Computed values

Cs₂Ca₂SbBi (#99) was studied in PBEsol+D3(BJ), where its cell volume per atom equals 40.2 Å³/atom.

Within r2SCAN meta-GGA, V₃Mo₅ (#123) is found to have a cell volume per atom of 14.6 Å³/atom.

Ba₃O₂Se (#164) was studied in MACE-MPA-0 (machine-learned potential), where its lowest zone-centre optic mode frequency (negative when imaginary) equals 31.19 cm^-1.

InTe (P-6m2) was studied in r²SCANh, where its calculated energy gap equals 1.16 eV. In the lab, InTe (tetragonal TlSe-type, I4/mcm) shows a band gap of 0.4 eV (77 K, scanning tunnelling spectroscopy).

TaV₂SiC₄ (#156) (+1% (101̄0) biaxial strain) was studied in PET-OMat-S (machine-learned potential), where its cell volume per atom equals 12.1 Å³/atom.

LaRh₂In₃ (#191) was studied in SG4, where its DOS near EF (about ±0.4 eV) equals 0.743 states/eV per atom.

Within rVV10, HfSn2S3Se3 (R3) (on the lattice of TiSn2S3Se3) (remark: without LO-TO splitting) is found to have a highest-frequency Γ mode without LO–TO splitting of 309 cm^-1.

Within PBE0, Sr₂GaPO₆ (#225) is found to have a calculated minimum direct energy gap of 3.627 eV.

SrCa3Se8 (P2) was studied in r2SCAN meta-GGA, where its cell volume per atom equals 26.8 Å³/atom.

KRb₃Pd₂H₄ (#38) (-1.6% axial strain in the [010] direction) was studied in MACE-MPA-0 (machine-learned potential), where its E_strain equals 0.611 meV per atom and its uniaxial normal stress (compression negative) equals -0.544 GPa.

Within DFT (PBEsol), CuTaO₃ (#167) is found to have a ΔEf of -2.06 eV per atom.

Within DFT (PBEsol), Na₂HgSe₂ (#139) (+0.8% (001) biaxial strain) is found to have a mean clamped-ion dielectric constant of 4.602, a polarization-averaged long-wavelength refractive index of 2.145 and a lowest zone-centre optic mode frequency (negative when imaginary) of -25.69 cm^-1.

KGeP (#160) was studied in SG4, where its me* equals 0.30 m₀.

Mg3ZnSeTe3 (Cm) was studied in PET-OMAD-S (machine-learned potential), where its lowest zone-centre optic mode frequency (negative when imaginary) equals 33.31 cm^-1.

EuAl₂GaSi (#107) was studied in HSE06 hybrid DFT, where its cell volume per atom equals 19.9 Å³/atom.

Within DFT (PBEsol), Ag₂SbS₃ (#44) is found to have a ΔEf of -0.11 eV per atom.